CaHf2Pb2 (P4/nmm)
functional: PBEsol
mean atomic volume: 27.4 Å^3/atom

delta-Al3Pd2 (P-3m1)
functional: MACE-MPA-0 (machine-learned potential)
mean atomic volume: 16.2 Å^3/atom

Sn3GeO8 (I-42m)
functional: PET-MAD-S 1.6 (machine-learned potential)
mean atomic volume: 10.9 Å^3/atom

orthorhombic PtSi, at 3 gigapascals
functional: r2SCAN
mean atomic volume: 14.8 Å^3/atom
measured: PtSi (Pnma) at ambient pressure: volume 14.79 Å³/atom (diffraction)

orthorhombic HfO6Sn2Ti (Amm2), uniaxial strain ∥ [001]: +1.2%
functional: PET-MAD-S 1.6 (machine-learned potential)
mean atomic volume: 13.7 Å^3/atom

trigonal Mg2S3SeZn2 (P3m1)
functional: PET-OMat-S (machine-learned potential)
mean atomic volume: 22.5 Å^3/atom

tetragonal CoSi2 (P4/mmm)
functional: PET-OMat-S (machine-learned potential)
mean atomic volume: 12.7 Å^3/atom
measured: CoSi2 (Fm-3m): volume 12.87 Å³/atom (diffraction)

In4NAs2Sb (Pmm2)
functional: PBEsol
mean atomic volume: 25.8 Å^3/atom